First-principles data

| crystal | space group | system | method | remark | result | lab value |
|---|---|---|---|---|---|---|
| WRh | P4/mmm | - | RPBE | - | elastic constant C13 189.2 GPa; elastic constant C33 478.9 GPa; elastic constant C44 183.4 GPa; Poisson's ratio (Hill average) 0.278; longitudinal speed of sound in a polycrystal 5.563 km/s; transverse speed of sound in a polycrystal 3.086 km/s | - |
| ordered SnS0.5Te0.5 | - | isolated sheet | LAK | - | ionization potential 4.12 eV | - |
| Ag3Au3Sn2 | Amm2, orthorhombic | (001) biaxial strain, ε = -3.6% | GGA-PBEsol | - | density of states within about 0.2 eV of the Fermi level 0.307 states/eV per atom | - |
| CdF4Sr | R-3m, rhombohedral | at 12 GPa | GGA-PBEsol | - | lattice constant a 3.817 Å; lattice constant c 18.64 Å; density 5.849 g/cm³; mean distance to the nearest neighbour 2.287 Å; shortest distance from Sr to its first shell of neighbours 2.365 Å; longest distance from Sr to its first shell of neighbours 2.413 Å | - |
| simple cubic elemental silicon | - | (111) biaxial strain, ε = -2% | PW91 | - | density of states within about 0.2 eV of the Fermi level 0.408 states/eV per atom; mean Fermi velocity 13.29 10⁵ m/s | - |
| Sr2NCl | R-3m | -1.5% biaxial strain in the (0001) plane | GGA-PBE | - | volume 23.1 Å³ per atom | unstrained Sr2NCl (R-3m): volume 22.81 Å³/atom (diffraction) |
| AlLaP2 | P3m1, trigonal | - | GGA-PBEsol | doubtful | mean electronic relative permittivity 11.38; long-wavelength refractive index (mean over directions) 3.373 | - |
| BiMg2Rb2Sb | P4mm, tetragonal | uniaxial strain ∥ [001]: +1% | GGA-PBE | - | volume 36.1 Å³ per atom | - |
| cadmium monosulfide | P6_3mc, hexagonal | uniaxial strain ∥ [0001]: -0.75% | Stillinger-Weber (force field) | - | energy relative to the unstrained cell 0.488 meV/atom; uniaxial stress, positive in tension -0.842 GPa | - |
| zirconium(IV) silicate | I4_1/amd, tetragonal | (100) biaxial strain, ε = +1.5% | GGA-PBE | - | hole mass (harmonic mean over directions) 2.270 m_e | - |
| Cd3Mg3S5Se | P3m1, trigonal | - | GGA-PBEsol | - | density 4.715 g/cm³; mean distance to the nearest neighbour 2.649 Å; lattice constant a 3.777 Å; lattice constant c 18.51 Å; mean distance from the Cd site to its 6 nearest neighbours 2.709 Å | - |
| rutile (titanium(IV) oxide) | - | uniaxial strain ∥ [001]: -1% | GFN1-xTB (tight binding) | - | lowest optical phonon at the zone centre (negative if imaginary) -160.0 cm⁻¹ | - |
| PbSnCSe | R3m | at 2 GPa | HSE | - | computed smallest direct gap 1.348 eV | - |
| B2 CoTi | Pm-3m, cubic | - | LDA | - | computed band gap 0.00 eV | band gap 0 eV (a metal, no gap) |
| CaCuGeSe3 | P-6 | - | r²SCAN | - | lowest optical phonon at the zone centre (negative if imaginary) -116.9 cm⁻¹ | - |
| W2MoVS8 | Pmm2 | - | GFN1-xTB (tight binding) | - | density of states within about 0.4 eV of the Fermi level 0.432 states/eV per atom | - |
| GaAl3N4 | P-43m | at 12 GPa | GGA-PBEsol | - | static permittivity 8.4 | - |
| LiGe | Immm | - | AM05 | - | volume 19.6 Å³ per atom | LiGe (I41/a): volume 17.23 Å³/atom (293 K, diffraction) |
| HfOSe | - | isolated sheet, biaxially strained in plane by +1% | CHGNet 0.3.0+D3(BJ) (machine-learned potential) | without LO-TO splitting | top optical phonon 377 cm⁻¹ | - |
| InMnNiSn | F-43m, cubic | - | AM05 | - | density of states within about 0.2 eV of the Fermi level 0.510 states/eV per atom; mean Fermi velocity 4.086 10⁵ m/s; spin polarisation near the Fermi level -11.54 %; largest spin moment on one atom 3.550 μB | - |
| D022 niobium trialuminide | - | uniaxial strain ∥ [001]: +3.6% | GGA-PBEsol | - | lowest optical phonon at the zone centre (negative if imaginary) 158.5 cm⁻¹ | - |
| Mn2CuAuIn8 | P422 | -1% uniaxial strain along [110] | GGA-PBE | - | density of states within about 0.4 eV of the Fermi level 0.532 states/eV per atom; spin polarisation near the Fermi level 1.66 %; largest spin moment on one atom 3.352 μB; energy relative to the unstrained cell 0.465 meV/atom; uniaxial stress, positive in tension -0.681 GPa | - |
| theta-aluminum(III) oxide | C2/m, monoclinic | uniaxial strain ∥ [010]: -0.5% | rigid-ion Morse (force field) | without LO-TO splitting | top optical phonon 935 cm⁻¹ | unstrained Al2O3 (corundum, R-3c): highest zone-centre phonon 751 cm⁻¹ (ceramic, Raman backscattering) |
| gamma-gallium monoselenide | R3m, rhombohedral | (0001) biaxial strain, ε = +3% | HSE06@PBE | - | computed band gap 0.70 eV | unstrained GaSe (R3m): band gap 2.0 eV |
| ordered Hf0.5Ti0.5O2 | I4_1md, tetragonal | (001) biaxial strain, ε = +1.5% | HSE | - | computed band gap 3.89 eV | Hf0.5Ti0.5O2 (orthorhombic, Pbcn): optical gap 3.42 eV (film, annealed, indirect allowed transition, XPS Hf:Ti 0.38:0.62, optical absorption) |
| CGe2Si2Sn | P3m1, trigonal | - | WC+SOC | doubtful | density of states within about 0.4 eV of the Fermi level 0.133 states/eV per atom | - |
| Li2TiF6 | P42/mnm | -3% biaxial strain in the (001) plane | GGA-PBEsol | - | energy relative to the unstrained cell 7.684 meV/atom; mean in-plane stress, positive in tension -4.008 GPa | - |
| MoReS4 | P-6m2, hexagonal | - | rev-vdW-DF2 | - | density of states within about 0.2 eV of the Fermi level 0.591 states/eV per atom; spin polarisation near the Fermi level 8.93 %; largest spin moment on one atom 0.239 μB | - |
| RbMg2AsSe | I-4m2 | - | PBEsol+D3 | - | volume 31.6 Å³ per atom | - |
| InNbO2Te2 | P21 | -2% uniaxial strain along [001] | PET-OMat-S (machine-learned potential) | - | volume 22.6 Å³ per atom | - |
| ordered InSe0.625S0.375 | P3m1, trigonal | - | HSE06@PBE | - | computed band gap 1.08 eV | - |
| AgCl6CsKSc | P4/nmm, tetragonal | - | LDA | - | computed band gap 3.02 eV | - |